compound  symmetry  system  experiment  theory  remark  result
monoclinic LiVO3  C2/c  -  -  r2SCAN meta-GGA  -  formation energy from the elements -2.5 eV/atom
V5O6  P-1  -  -  r2SCAN+U  -  crystal density 5.14 g/cm3; energy above the lowest-energy combination of other phases -7 meV atom⁻¹
Ga2Cd2TlKRb2Cs2Se8  P21  -  -  r2SCAN meta-GGA  -  atomic volume 33 Å³/atom
CdNiO2  R-3m  -  -  r2SCAN+U  -  crystal density 7.66 g/cm3; energy above the lowest-energy combination of other phases 68 meV atom⁻¹
Lu6HfO11  Cmc21  -  -  PBE0  -  atomic volume 15 Å³/atom
Ca2NaC6S2  P21/m  -  -  r2SCAN meta-GGA  -  r2SCAN resistivity of a square wire of width 8 nm at 300 K, including any spin-orbit correction 18.4 μΩ-cm; Drude relaxation time at 300 K (r2SCAN, with any spin-orbit correction) 46.1 fs; Ziman resistivity ρe-ph at T = 77 K 0.57 μΩ-cm; plasma frequency (r2SCAN, with any SOC correction) 3.45 eV; relative increase in electron-phonon resistivity with temperature at 300 K in r²SCAN (spin-orbit correction included, if any) 0.731 % per K; r2SCAN electrical resistivity anisotropy ratio (max/min, including any SOC correction) 133.94
La8Ga2Ti2O19  Pm  -  -  HSE06 hybrid DFT  -  electronic dielectric constant 3.77; lowest optical phonon frequency at Γ 26 cm-1; highest phonon frequency at Γ with the non-analytical term correction 847 cm-1
YCu2Si2  I4/mmm  -  -  r2SCAN meta-GGA  -  crystal density 5.80 g/cm3; energy above the lowest-energy combination of other phases -100 meV atom⁻¹; cohesive energy (E_coh) 4.88 eV/atom; DOS at EF 0.23 per eV per atom
Au9RhLu5  I4mm  -  -  r2SCAN meta-GGA  -  resistivity–mean free path product 22.4 10⁻¹⁶ Ω m²; best-axis ρλ product 18.7 10⁻¹⁶ Ω m²; product of bulk resistivity and mean free path along the least favourable axis 36.6 10⁻¹⁶ Ω m²; spin polarization of the current (negative for minority spin) 0.00 %
Mg2Ti3O8  P63mc  -  -  r2SCANh  -  calculated energy band gap 4.1 eV
TaFe7O12  C2/m  -  -  r2SCAN meta-GGA  the magnetic order is undecided  net spin moment 0.1 μB per atom
nickel diphosphide  Pbca  -  -  r2SCAN meta-GGA  -  modulus of rigidity (G) 114 GPa; modulus of elasticity 276 GPa
CdInPSe  R3m  -  -  r2SCAN meta-GGA  -  modulus of rigidity (G) 24 GPa; modulus of elasticity 64 GPa
Sr2BaCs  Fm-3m  -  -  r2SCAN+rVV10  -  formation energy from the elements 0.2 eV/atom
La4O4S3  Amm2  -  -  r2SCAN meta-GGA  -  formation energy from the elements -3.2 eV/atom
Rb5O  P4/mbm  -  -  phonons alone in PBEsol, at 300 K  -  electron mean free path at 300 K 23.8 nm
infinite-layer CuCaO2  -  -  bulk modulus 96 GPa  r2SCAN+U  -  B0 136 GPa
OsReTaTi  R-3m  (11-23) surface plane  -  r2SCAN meta-GGA  -  specific surface energy 3.6 J/m^2
WSi4As2P4  P-6m2  -  -  rev-vdW-DF2  -  atomic volume 20 Å³/atom
Al5NiTaTi  Pmm2  -  -  r2SCAN meta-GGA  -  crystal density 5.93 g/cm3; cohesive energy (E_coh) 4.83 eV/atom; DOS at EF 0.328 per eV per atom
W2AsTe4  P-3m1  temperature: 300  -  r2SCAN+rVV10  -  largest principal value of the r2SCAN BTE lattice thermal conductivity tensor at 300 K 29.58 W/m-K; average lattice thermal conductivity κL at 300 K without isotope scattering (Boltzmann transport equation, r2SCAN) 20.57 W/m-K; four-phonon contribution to the total scattering rate of heat-carrying phonons at 300 K (BTE, r2SCAN) 6.7 %; r2SCAN BTE mean free path Λ50 at 50% thermal conductivity accumulation at 300 K 118.9 nm; lattice contribution to the thermal conductivity along a at 300 K (Boltzmann transport, r2SCAN functional) 29.58 W/m-K; b-axis κl at T = 300 K obtained by solving the BTE with the r²SCAN functional 29.58 W/m-K
BaAgCuSiTe4  I-4  -  -  HSE06+D3  -  atomic volume 29 Å³/atom
Sn2ZnSrO6  R3  -  -  HSE06 hybrid DFT  -  formation energy from the elements -1.9 eV/atom
SnGa2CdSb4  I-4  -  -  r2SCAN+rVV10  -  formation energy from the elements -0.1 eV/atom